Simulation summary

According to PET-OMat-S+D3(BJ) (machine-learned potential), lanthanum oxide (Pnma) (-1% equibiaxial strain in (100)) has a mean atomic volume of 15 Å^3/atom. When unstrained La2O3 (Ia-3) is measured, the volume is 18.62 Å³/atom (diffraction). According to MACE-MPA-0 (machine-learned potential), ErTiSi (P4/nmm) has a mean atomic volume of 20 Å^3/atom. According to GGA-PBEsol, LuNbO4 (I41/amd) has a mean atomic volume of 14 Å^3/atom. According to HSE06+D3, C₁₀H₂I₂O₂S₂ (C2/c) has a mean atomic volume of 17 Å^3/atom. At the MACE-MPA-0 (machine-learned potential) level, W₃Mo₂Ru₃ (Pm) (under an applied pressure of 15 GPa) shows a mean atomic volume of 14 Å^3/atom. According to HSE, Sc5Ge3 (P63/mcm) (+1.6% uniaxial strain along [1-100]) has a mean atomic volume of 20 Å^3/atom. According to rev-vdW-DF2, PtSSe (R3m) (50% unlike-species pairs, R3m ordering) has a mean atomic volume of 20 Å^3/atom. According to SevenNet-l3i5 (machine-learned potential), SnNi₃Au₃In₃ (P3m1) has a mean atomic volume of 20 Å^3/atom. According to r²SCAN, Tl₂WBr₆ (Fm3̄m) (-2% equibiaxial strain in (111)) has a mean atomic volume of 30 Å^3/atom. According to GGA-PBEsol, KFeO3 (Pm-3m) has a mean atomic volume of 11 Å^3/atom. According to MACE-MPA-0 (machine-learned potential), uranium diantimonide (Pnma) has a mean atomic volume of 27 Å^3/atom. As measured, USb2 (P4/nmm) has a volume of 26.59 Å³/atom (diffraction). According to r²SCAN, dinickel germanide (P4/nmm) has a mean atomic volume of 12 Å^3/atom. At the r²SCAN level, Mg2HgSe3 (C2/m) shows a mean atomic volume of 22 Å^3/atom. At the MEAM (force field) level, Fe₇Pd₉ (I4/mmm) (-0.5% equibiaxial strain in (110)) (remark: not the ground state; doubtful: it relaxed to a cell whose proportions differ from the given one's by over 8%) shows a mean atomic volume of 14 Å^3/atom. According to HSE, Sc₂TaN₃O (Immm) has a mean atomic volume of 13 Å^3/atom. At the mBEEF level, Mg₂PdAl (P4/mmm) (-2.4% [100] uniaxial strain) shows a mean atomic volume of 17 Å^3/atom. At the HSE06+D3(BJ) level, C₁₀H₄Bi₂S₂ (P2₁/c) (+1% equibiaxial strain in (001)) shows a mean atomic volume of 14 Å^3/atom. According to r²SCAN+rVV10, SnGeS₃ (P2₁/c) has a mean atomic volume of 24 Å^3/atom. In the lab, it shows a volume of 24.47 Å³/atom (diffraction). At the GGA-PBEsol level, Eu₂PBr (R3̄m) (+2% [112̄0] uniaxial strain) shows a mean atomic volume of 27 Å^3/atom. When unstrained Eu2PBr (R-3m) is measured, the volume is 30.39 Å³/atom (diffraction). At the GGA-PBEsol level, Rb₂SiH₆ (Fm3̄m) shows a mean atomic volume of 14 Å^3/atom. According to PET-MAD-S 1.6 (machine-learned potential), Ti₃Ru₂Ir (I4/mmm) (56% unlike-species pairs, I4/mmm ordering) has a mean atomic volume of 15 Å^3/atom. At the r²SCAN level, BAl3SbAs3 (P3m1) shows a mean atomic volume of 22 Å^3/atom. According to PET-OMAD-S (machine-learned potential), InCuTiCl₆ (P312) has a mean atomic volume of 25 Å^3/atom. At the r²SCAN level, Sr2AuZn3 (Imm2) shows a mean atomic volume of 25 Å^3/atom.